Crystal  Space group  Method  Atomic volume [A^3/atom]  expt.
NbSbO4  Pna21  HSE06  13.7  volume = 13.47 Å³/atom (diffraction)
indium disilicate (In₂Si₂O₇)  No. 14  r2SCANh  11.8  In2Si2O7 (C2/m): volume = 11.89 Å³/atom (300 K, diffraction)
Al1 N8 Zr6  No. 156  r2SCAN  12.1  -
PbC₂NH₈I₂Br  No. 1  optB86b-vdW  16.9  -
ZnBe3Se4  P3m1  r2SCAN+rVV10  18.4  -
Au1 Cu2  No. 65  r2SCAN  13.6  -
RuO2  Pbcn  r2SCAN+rVV10  10.3  RuO2 (P42/mnm): volume = 10.45 Å³/atom (diffraction)
Cu5 Li2 S5  No. 5  PBEsol  15.2  -
S3 Sb1 Sc1  No. 161  r2SCANh  24.8  -
Ga1 Nb2 Ta1  No. 131  PBEsol  16.8  -
C1 Mg2 N7 Y1 Zr5  No. 107  r2SCAN  12.2  -
C4 Co1 Sc3  No. 71  PBEsol  10.8  volume = 11.11 Å³/atom (293 K, diffraction)
Hg6 Rb2 S7  No. 102  r2SCAN+rVV10  26.5  -
boron oxide (B₂O₃)  No. 152  r2SCAN  21.0  B2O3 (P31): volume = 9.05 Å³/atom (diffraction)
NO2F  Aea2  r2SCAN+rVV10  15.2  -
O3 Pb1 V1  No. 11  r2SCAN+U  14.9  O3 Pb1 V1 (P4mm): volume = 13.53 Å³/atom (300 K, diffraction)
In2 Se3 Sn1  No. 156  r2SCAN+rVV10  29.9  -
ordered RuTe₁.₇₅Se₀.₂₅  No. 146  HSE06  21.3  -
Ga8 In4 Li6 S5 Se12 Zn2  No. 156  r2SCAN+rVV10  22.9  -
Mo1 O4 Pt2  No. 15  r2SCAN  12.4  -
Ca1 Hf2 N2 O2  No. 166  rev-vdW-DF2  14.3  -
Fe1 O6 W1 Zn2  No. 1  r2SCAN+U  10.9  -
AgZn2AlTe4  I-42m  r2SCAN  29.6  -
Nb5V4O12  Pm  r2SCAN+U  11.3  -